At the PET-MAD-S 1.6 (machine-learned potential) level, Zr4NbPd3 (space group P4/mmm) (remark: without LO-TO splitting) shows a highest phonon wavenumber at q = 0 (without LO–TO splitting) of 207 cm⁻¹.
According to B3LYP, Na substituting for Sr (site 2 of 2) in α-SrSiO3 (space group C2/c) (1 in 6) has a calculated largest energy gap near the Fermi level of 5.791 eV, a calculated energy of the lowest unoccupied state relative to the highest occupied state of 0.782 eV, a total spin magnetic moment of the cell of 1 μB and a maximum atom-resolved spin moment of 0.148 μB.
According to DFT (r2SCAN), O_N (site 2 of 4) in Hf₃Ti₄C₃N₄ (space group I4mm, tetragonal) (25% O substitution) has a unit cell dimension a of 3.139 Å, a c lattice constant of 30.88 Å, an average nearest-neighbor distance at the 6-coordinate dopant site of 2.256 Å and a volume change per atom of 0.198 %.
According to AM05, a (100) slab of NiCu₂Al intermetallic (space group I4/mmm, tetragonal) (t_film = 5.3 Å) (remark: doubtful: it includes the strain energy of another functional's geometry) has a surface energy γ of 2.33 J m⁻².
At the DFT-LDA level, Ti3Ir2NiGa2Si (space group Amm2) shows a ΔH_mix relative to Ti₃Ir₂NiGa₃ (P-62m) and Ti₃Ir₂NiSi₃ (P-62m) of -23.16 meV per atom.
According to DFT-LDA, V_Al[0] (next to 10 Al and 1 Ru) in RuNiAl₁₂ intermetallic (space group Amm2, orthorhombic) (42-atom simulation cell) has a density of electronic states g(E) within roughly 0.4 eV on either side of the Fermi level of 0.384 states/eV per atom.
At the DFT (r2SCAN) level, V_K[0] (site 2 of 2) in potassium tin hafnium selenide (K₂SnHfSe₄) (space group P2/m, monoclinic) (pure-element reservoirs, 32-atom supercell) (remark: doubtful) shows an E_form of 1.81 eV.
At the PET-OMat-S (machine-learned potential) level, zirconium cobalt nickel silicide (Zr₂CoNiSi₂) (space group Pmc2₁, orthorhombic) shows a S-wave velocity of the polycrystalline material of 3.606 km/s and a Debye temperature from elastic constants of 484.9 K.
According to DFT (PBEsol), P_Se (site 2 of 6) in a sheet of Bi₂ScSbSe₆ (1/24 substitution) (remark: doubtful) has an electron work function of 5.80 eV.
According to hybrid DFT (HSE06), PbCl2F (space group I4/mmm) has a ΔE_f of -1.25 eV per atom.
At the r2SCAN-L level, a (10-10) slab of yttrium rhodium gallium silicide (Y₃RhGa₃Si₂) (space group P-62m, hexagonal) (t_film = 17.7 Å) shows a density of electronic states g(E) within roughly 0.2 eV on either side of the Fermi level of 0.350 states/eV per atom.
At the AM05 level, Mg2Pd3Sn (space group P-3m1) (remark: doubtful: it includes the strain energy of another functional's geometry) shows a ΔE_f of -0.69 eV per atom.
At the r2SCAN+SOC level, V_Pd[0] (next to 2 Al, 2 Hf and 8 Pd) in HfPd₈Al₂ intermetallic (space group Immm, orthorhombic) (33-atom simulation cell) shows a density of electronic states g(E) within roughly 0.4 eV on either side of the Fermi level of 0.313 states/eV per atom.
According to sX-LDA, barium lead niobium oxide (BaPb₂Nb₂O₈) (space group R3m, rhombohedral) has a calculated band gap E_g of 4.62 eV.
According to PET-MAD-S 1.6+D3(BJ) (machine-learned potential), a (10-11) slab of tungsten dinitride (WN₂) (space group P6₄22, hexagonal) (t_film = 7.9 Å) has a surface energy γ of 1.60 J m⁻².
At the DFT (r2SCAN) level, a (001) slab of Ca₂LaCu₄Ga₂ intermetallic (space group C2/m, monoclinic) (t_film = 16.1 Å) shows a calculated band gap E_g of 0.00 eV.
At the DFT (r2SCAN) level, La₂Pt₆Zn intermetallic (space group P-3m1, trigonal) shows a ΔE_f of -0.98 eV per atom.
At the HSE12s level, a (11-20) slab of zirconium niobium ruthenium carbide (ZrNbRuC) (space group P-6m2, hexagonal) (t_film = 4.7 Å) shows a calculated band gap E_g of 0.00 eV.
At the DFT (PBEsol) level, the (11-20) surface of BaMgAgGa (space group R3m) (7.0 Å film) shows a density of electronic states g(E) within roughly 0.2 eV on either side of the Fermi level of 0.802 states/eV per atom.
At the HSEsol level, LiAlSe2 (space group Pna21) shows a calculated direct band gap of 4.056 eV. As measured, it has a band gap of 3.6 eV (powder, optical band gap).
At the PET-OMat-S (machine-learned potential) level, silver tin selenide (Ag₂SnSe₃) (space group Cmc2₁, orthorhombic) shows a bulk modulus K of 42 GPa.
At the revPBE0 level, sodium terbium sulfide (NaTbS₂) (space group R-3m, rhombohedral) shows a calculated energy of the lowest unoccupied state relative to the highest occupied state of 3.744 eV and a maximum atom-resolved spin moment of 5.894 μB.
At the r2SCAN+rVV10 level, MnAt2 (space group C2/m) shows a unit cell dimension a of 7.342 Å, a unit-cell edge length b of 4.223 Å and a c lattice constant of 7.007 Å.
According to hybrid DFT (HSE06), the (100) surface of Zn5S3Se2 (space group Imm2) (7.7 Å film) has a calculated direct band gap of 3.368 eV.
At the HSE06+D3(BJ) level, Si_As (site 1 of 4) in anorpiment (arsenic(III) sulfide) (1/16 substitution) shows a calculated largest energy gap near the Fermi level of 1.589 eV, a calculated energy of the lowest unoccupied state relative to the highest occupied state of 1.589 eV, a total spin magnetic moment of the cell of 1 μB and a maximum atom-resolved spin moment of 0.256 μB. When undoped As2S3 (amorphous) is measured, the optical gap is 2.32 eV (Tauc plot).
According to optB88-vdW, a (101) slab of Fe₂Co₂Pd intermetallic (space group I4/mmm, tetragonal) (t_film = 10.9 Å) has a density of electronic states g(E) within roughly 0.2 eV on either side of the Fermi level of 0.852 states/eV per atom, a spin polarisation of the electronic states near the Fermi level of -52.02 % and a maximum atom-resolved spin moment of 3.094 μB.
According to MS1, Se_Te (next to 2 Hg and 2 Mg) in magnesium mercury telluride (MgHg₂Te₃) (space group Cm, monoclinic) (1/18 substitution) (remark: doubtful: it includes the strain energy of another functional's geometry) has a substitution energy E_sub of -0.32 eV.
At the DFT (r2SCAN) level, ordered Zr₀.₅Ti₁.₅CoGe (space group Pm, monoclinic) shows a density of electronic states g(E) within roughly 0.4 eV on either side of the Fermi level of 0.738 states/eV per atom.
At the HISS level, the (010) surface of Ba2CaF6 (space group Immm) (5.9 Å film) shows a calculated direct band gap of 8.357 eV.
At the vdW-DF3-opt2 level, a (110) slab of niobium diphosphide (NbP₂) (space group C2/m, monoclinic) (t_film = 6.0 Å) shows a calculated band gap E_g of 0.00 eV.
According to HSEsol, a (111) slab of UIr₃ intermetallic (space group Pm-3m, cubic) (t_film = 9.2 Å) (remark: doubtful: it includes the strain energy of another functional's geometry) has a surface energy γ of 2.63 J m⁻².
According to DFT-LDA, V_Ga[0] (site 2 of 3) in Ga₅InP₄As₂ (space group C222, orthorhombic) (pure-element reservoirs, 24-atom supercell) (remark: doubtful: it includes the strain energy of another functional's geometry) has an E_form of 3.82 eV.